When Ba2AlNbO6 in Fm-3m is calculated with SevenNet-0+D3(BJ) (machine-learned potential), the frequency of the lowest Γ-point optical mode (negative values denote imaginary frequencies) is 127.5 1/cm. We ran DFT (LDA) on In2Al5 in C2/m and found that its minimum distance from Al to its nearest neighbors is 2.720 angstrom and its d_max from Al to its first coordination shell is 3.206 angstrom. We ran DFT-PBE on InGaPAs in Cm (-1.5% (001) biaxial strain) (remark: doubtful: the gap is so narrow that the bands may be inverted) and found that its electron band mass is 0.03 m0. When Bi in Fm-3m is calculated with PBE+rVV10L, the density of states at the Fermi energy is 0.710 states/eV per atom and the average vF is 12.54 10⁵ m/s. We ran PBE+D3(BJ) on ordered Cd0.5Mg0.5Cl2 in C2/m and found that its average distance from the Mg site to its 6 nearest neighbors is 2.527 angstrom. We ran PET-OMat-S (machine-learned potential) on ordered Sn0.3125Ge0.3125Si0.375 in Cm (+2.25% (001) biaxial strain) and found that its energy relative to the unstrained structure is 8.604 meV per atom and its mean biaxial stress (tension positive) is 2.281 GPa. When SiO2 in C2 is calculated with HSE06@PBE, the theoretical bandgap is 7.5 eV. In the lab, SiO2 (phase not stated) shows a band gap of 9.0 eV (indirect). When cubic double perovskite Sr2ZnMoO6 (under biaxial strain of +2.25% in the (110) plane, other dimensions fixed) is calculated with DFT-PBEsol, the energy relative to the unstrained structure is 11.92 meV per atom and the mean biaxial stress (tension positive) is 6.832 GPa. We ran CHGNet 0.3.0 (machine-learned potential) on Hf2Ag in I4/mmm (-1.5% (001) biaxial strain) (remark: doubtful: it relaxed to a cell whose proportions differ from the given one's by over 8%) and found that its atomic volume is 20 Å^3/atom. We ran MACE-MPA-0 (machine-learned potential) on Ni3Cu4 in I4/mmm (at p = 8 GPa) and found that its atomic volume is 11 Å^3/atom. We ran PBE+D4 on NaCl-type MgTe and found that its atomic volume is 26 Å^3/atom. As measured, MgTe (P63mc) has a volume of 33.00 Å³/atom (diffraction). When BaFeCoAs2 in I-4m2 (+1% (001) biaxial strain) is calculated with PET-OMat-S (machine-learned potential), the atomic volume is 20 Å^3/atom. We ran DFT-PBEsol on Cs2CdPbBr6 in Fm-3m (+1% biaxial strain in the (001) plane) and found that its electron band mass is 0.26 m0. When AuCu2Sn in F-43m is calculated with DFT-PBE, the atomic volume is 17 Å^3/atom. We ran DFT-PBEsol on ScNi2Si2 in I4/mmm and found that its atomic volume is 14 Å^3/atom. We ran PBE+U on Mn4SnSiO8 in I-4m2 and found that its total magnetic moment per atom is 0.0 μB/atom.